First-principles data

monoclinic Ga$_3$AlP$_3$As (space group Cm, monoclinic), -1.5% (001) biaxial strain by PET-OMat-S (machine-learned potential) → energy relative to the unstrained structure 4.359 meV/atom, average in-plane normal stress (+ tensile, − compressive) -2.190 GPa
NaLiNb2O6 (space group R3), +2.25% shear strain between [0001] and [1-100] by GLLB-SC → average electron effective mass 1.38 m₀
cubic TiNbMo$_2$ (space group Fm$\bar{3}$m, cubic) by MACE-MPA-0 (machine-learned potential) → cell volume per atom 16.6 Å3/atom
monoclinic ScInO$_3$ (space group C2/m, monoclinic) by GGA-PBE → cell volume per atom 13.1 Å3/atom
Cd2Sb2O7 (space group Fd-3m) by GGA-PBEsol → ρ$_{calc}$ 7.002 g/cm3, average nearest-neighbor distance 2.051 Å, Sb-site bond length averaged over the 6 nearest neighbours 1.982 Å
trigonal selenium (Se) (space group P3$_1$21, trigonal), +4.5% [11$\bar{2}$0]/[1$\bar{1}$00] shear strain by PBE+D3(BJ) → computed smallest direct gap 0.452 eV [lab value: unstrained Se (P3221): smallest direct gap = 1.95 eV (at an unstated temperature)]
NiAg3 (space group I4/mmm) by GGA-PBE → out-of-plane (c-axis) ρλ product 9.840 10⁻¹⁶ Ω m²
NaCoCl3 (space group Cmcm) by GGA-PBEsol → computed band-gap energy 0.00 eV